Simulation summary

LaLuO3 (lanthanum lutetium oxide) in P63/mmc, No. 194, at the lattice parameters of YLuO3 by PBEsol -> computed smallest direct gap 3.562 eV [experiment: LaLuO3 (Pnma): optical gap = 5.6 eV (at an unstated temperature, on a single crystal)]
Zr5VC4 in P-3m1, on the lattice of Ti5VC4 by PBEsol -> density of states within about 0.2 eV of the Fermi level 0.280 states/eV per atom
ordered HfTa0.5Nb0.5C2 in C2/m, No. 12, +1.12% [010]/[100] shear strain by MACE-MPA-0 (machine-learned potential) -> energy relative to the unstrained cell 1.029 meV/atom, shear stress 2.489 GPa
SbSc2BN4 in Cm, at 5 GPa by PBEsol -> volume 11.4 Å³ per atom
HfTi2MoO8 in Imm2, No. 44 by HSE06 -> largest spin moment on one atom 1.673 μB
ordered Sc0.25In0.75N in P-43m, No. 215 by PBE+D2 -> birefringence (extraordinary less ordinary index) 0.000
SrCaNi4As4 in C2/m, +2% uniaxial strain along [100] by PBEsol -> computed band gap 0.00 eV
4H-germanium in P63/mmc, No. 194, +2.25% [1-100]/[0001] shear strain by PBEsol -> mean distance to the nearest neighbour 2.456 Å, shortest distance from Ge to its first shell of neighbours 2.454 Å, longest distance from Ge to its first shell of neighbours 2.479 Å
β-silicon nitride by PBEsol (remark: without LO-TO splitting) -> top optical phonon 1040 cm⁻¹ [experiment: highest zone-centre phonon = 1047 cm⁻¹ (Raman)]
cubic copper(I) nitride, -2.4% [001] uniaxial strain by PBEsol -> energy relative to the unstrained cell 7.585 meV/atom, uniaxial stress, positive in tension -6.974 GPa
β-WB in Cmcm, -1.5% uniaxial strain along [001] by r2SCAN -> volume 10.3 Å³ per atom [experiment: unstrained WB (I41/amd): volume = 10.27 Å³/atom (diffraction)]
SnSi6C7 in R3m, +4.5% shear strain between [0001] and [1-100] by PBE -> energy relative to the unstrained cell 9.589 meV/atom, shear stress 6.067 GPa
CaMnN2 in P63/mmc, No. 194, moments aligned ferromagnetically by PBEsol -> density of states within about 0.4 eV of the Fermi level 0.175 states/eV per atom, spin polarisation near the Fermi level 9.19 %, largest spin moment on one atom 2.588 μB
MgHfO3 (magnesium hafnate) in Pnma, No. 62 by MACE-MPA-0 (machine-learned potential) -> volume 11.5 Å³ per atom
ordered In0.25Ga0.25Al0.5Sb in P1, No. 1, P1-ordered, unlike-pair fraction 58% by PBE (remark: doubtful: it includes the strain energy of another functional's geometry) -> energy relative to the Cm order with 46% unlike pairs -1.169 meV/atom
c-boron phosphide by PBE -> volume 11.8 Å³ per atom [experiment: volume = 11.77 Å³/atom (diffraction)]
Mg2SSe in P-4m2, -0.5% uniaxial strain along [110] by PBE0@PBE -> computed band gap 4.48 eV
B1 lanthanum monoselenide by PBE -> elastic constant C44 16.64 GPa, Poisson's ratio (Hill average) 0.299, longitudinal speed of sound in a polycrystal 4.201 km/s, transverse speed of sound in a polycrystal 2.248 km/s, elastic Debye temperature 244.9 K [experiment: Debye temperature = 231 K (NaCl type, calorimetric, from specific heat at helium temperatures)]
K3Au3Bi2 in P-6m2, No. 187 by PET-OMat-S (machine-learned potential) -> volume 31.6 Å³ per atom
AuAlTeSe in P4/nmm, No. 129 by MACE-MPA-0 (machine-learned potential) -> lowest optical phonon at the zone centre (negative if imaginary) 18.90 cm⁻¹
CdZn2S3 in P3m1, No. 156, +2.4% (0001) biaxial strain, out-of-plane dimension fixed by PBE -> static permittivity 10.9
NiSi2 (nickel disilicide) in Fm-3m, No. 225 by LDA -> volume 12.8 Å³ per atom [experiment: volume = 13.17 Å³/atom (diffraction)]
ordered In0.5Ga0.5P in P3m1, No. 156 by PET-OMat-S (machine-learned potential) -> energy of formation -0.29 eV per atom
Sc4InGaN6 in C2/m, No. 12 by PET-OMat-S+D3(BJ) (machine-learned potential) -> energy of formation -1.40 eV per atom